compound; space group; system; method; volume [Å³ per atom]; measured
Se1 Ta1; R-3m, no. 166; -; r²SCAN+rVV10; 21.0; -
F6 Ni1 Pb1; R-3, no. 148; -; r²SCAN; 13.4; volume 13.71 Å³/atom (diffraction)
B1 Ge3 V5; P63/mcm, no. 193; spin-unpolarized; r²SCAN; 12.6; -
Au1 La1; Pnma, no. 62; -; r²SCAN; 27.6; -
MgNi2F6; P-31m; -; r²SCAN+U; 10.8; -
Ag2 Hg1 S3 Se1 Si1; Cm, no. 8; -; r²SCAN; 23.1; -
O12 Sc1 Y7; C2/c, no. 15; -; r²SCAN; 14.5; -
B; Pnnm; -; r²SCAN; 7.0; B (R-3m): volume 7.87 Å³/atom (diffraction)
C6H8O2N3Cl; P21/c, no. 14; -; r²SCAN+D4; 9.7; volume 10.38 Å³/atom (298 K, diffraction)
Cu1 O4 Sr2; I4/mmm, no. 139; -; r²SCAN; 13.0; -
In2 O7 Si2; C2/m, no. 12; -; HSE; 12.0; volume 11.89 Å³/atom (300 K, diffraction)
Ga1 Te2 Tl1; I4/mcm, no. 140; -; r²SCAN+rVV10; 30.6; volume 30.48 Å³/atom (diffraction)
Mg1 Pt7; Fm-3m, no. 225; -; r²SCAN; 15.2; -
Ti2Nb2C3; R-3m; -; r²SCAN; 11.8; -
cubic BaSnO3; -; -; r²SCAN+rVV10; 14.0; volume 13.87 Å³/atom (diffraction)
Ca1 Ge2 Ir3; P6/mmm, no. 191; -; r²SCAN; 17.2; -
Ba1 Cu1 F1 Te1; P4/nmm, no. 129; -; r²SCAN+rVV10; 22.5; -
Ce3 Ga5 Ni6; Immm, no. 71; -; r²SCAN; 16.1; -
H2 S3 Si2; P-421c, no. 114; -; r²SCAN+D4; 18.5; -
B3 Ca3 Ga1 O9; R-3, no. 148; -; r²SCAN; 10.5; -
HfNb6Mo2; C2/m; -; r²SCAN; 17.8; -
Br1 Nd1 Os1; P-3m1, no. 164; -; vdW-DF-cx; 27.7; -
Bi1 I1 O2 Ra1; Cmcm, no. 63; -; r²SCAN+rVV10; 26.2; -
Cu1 Er2 O14 S2 Te2; P-1, no. 2; -; r²SCAN+U; 13.1; volume 13.23 Å³/atom (298 K, diffraction)
Sc3In5TaO14; P321; -; GGA-PBEsol; 13.0; -
Ta1 Te4 Ti1; P-3m1, no. 164; -; r²SCAN+rVV10; 27.3; -
Li2CdGeS4; I-4; -; r²SCAN; 21.5; Li2CdGeS4 (Pmn21): volume 21.10 Å³/atom (296 K, diffraction)
Si2 Zr1; Cmcm, no. 63; -; r²SCAN; 16.8; volume 16.79 Å³/atom (diffraction)
Co15 Mn2 Pr2; R-3m, no. 166; -; r²SCAN; 13.3; -
Fe1 Mn2 O6 Ta1; R3, no. 146; -; HSE; 11.3; -
Cr3 O8 Zn3; R-3m, no. 166; -; HSE; 10.4; -
Sb1 Se2; C2/m, no. 12; -; r²SCAN; 28.9; -